Calculated properties

r2SCAN+rVV10 predicts that ZrMnSbN (P4/nmm) has a density ρ of 6.48 g cm⁻³, a decomposition energy ΔE_d (compound minus competing phases) of 231 meV atom⁻¹, an E_coh per atom of 5.16 eV/atom and an electronic density of states at the Fermi level N(E_F) of 0.22 per eV per atom.

r2SCAN+U predicts that Sr7Mn7O19 (P2/m) has an average volume per atom of 11.9 A^3/atom.

In the lab, SrTiO3 (I4/mcm) shows a volume of 11.84 Å³/atom (diffraction). r2SCAN gives tetragonal SrTiO3 (I4/mcm) an average volume per atom of 11.9 A^3/atom.

r2SCAN+U gives hexagonal Cs2NaFeF6 (R-3m) (remark: the magnetic order is undecided) a net magnetization of 0.00 Bohr magnetons per atom.

r2SCAN+rVV10 gives Mg(OH)2·H2O (Pc) a heat of formation of -1.56 eV/atom.

r2SCAN predicts that Sc2Co3Al (P63/mmc) has a net magnetization of 0.61 Bohr magnetons per atom.

r2SCAN gives PtSiS (P21/c) a computed smallest direct gap of 1.46 eV.

r2SCAN+rVV10 gives magnesium chloride (Pa-3) a compression modulus of 57 GPa.

r2SCAN+U+rVV10 predicts that CrSbO4 (I41md) has an average volume per atom of 10.8 A^3/atom.

an independent-particle absorption spectrum (r2SCAN+rVV10, shifted to HSE06's gap) gives RbCuThTe3 (Cmcm) (gap: HSE06, wavelength: 589, thickness: 500) a computed offset of the absorption edge above E_g of 0.47 eV, a polarization-dependent absorption edge shift of 0.55 eV, a linear absorption coefficient at a wavelength of 589 nm of 0.66 per μm, a photovoltaic efficiency limit for an absorber thickness of 500 nm of 17.2 %, a n(589 nm) of 3.09 and a birefringence Δn at 589 nm of 0.374.

r2SCAN+rVV10 gives TcSI (I-4m2) an average volume per atom of 23.3 A^3/atom.

r2SCAN+U gives K3CrF6 (R-3) a highest magnetic moment on any atom of 2.41 μ_B, a saturation magnetization of 0.21 T and an energy gain of the FM state over the most stable alternative spin configuration of 0.0 meV per magnetic atom.

r2SCAN gives CrIrSbO6 (P-421m) a density ρ of 7.93 g cm⁻³, a decomposition energy ΔE_d (compound minus competing phases) of 39 meV atom⁻¹ and an E_coh per atom of 4.94 eV/atom.

BEEF-vdW against the same mixture gives LiCaScF6 (P-31c) (compare: mixture) a formation energy from competing phases (BEEF-vdW) of -33 meV atom⁻¹.

r2SCAN predicts that Si3(PO4)N3 (R3m) has a compression modulus of 238 GPa.

In experiments on UCo0.5Sb2 (alloy, P4/nmm), the saturation moment per atom is 0.3171 μB (1.9 K, spontaneous magnetization along the easy axis). r2SCAN+rVV10 gives U2CoSb4 (P-4m2) a highest magnetic moment on any atom of 2.27 μ_B, a saturation magnetization of 0.00 T and an absolute spin polarisation at the Fermi level of 0.0 %.

r2SCAN+U gives Tl3CrO4 (Imm2) a net magnetization of 0.12 Bohr magnetons per atom.

r2SCAN+rVV10 predicts that RbBeF3 (Pnma) has a net magnetization of 0.00 Bohr magnetons per atom.

r2SCAN+U gives Na3AgFe2O6 (C2/m) a net magnetization of 0.00 Bohr magnetons per atom.

PBE predicts that SrMgAu (Pnma) has a density ρ of 6.37 g cm⁻³, a decomposition energy ΔE_d (compound minus competing phases) of -57 meV atom⁻¹, an E_coh per atom of 2.67 eV/atom and an electronic density of states at the Fermi level N(E_F) of 0.60 per eV per atom.

r2SCAN+rVV10 gives Li2CuAlP2 (P-4m2) an average volume per atom of 15.2 A^3/atom.

HSE06 predicts that Li2PtF6 (P42/mnm) has a computed bandgap of 4.80 eV.

r2SCAN predicts that Ra2TiTcO6 (Amm2) has a density ρ of 8.44 g cm⁻³, a decomposition energy ΔE_d (compound minus competing phases) of 21 meV atom⁻¹ and an E_coh per atom of 5.88 eV/atom.

r2SCAN+rVV10 predicts that CuNbI6 (P2/m) has a net magnetization of 0.00 Bohr magnetons per atom.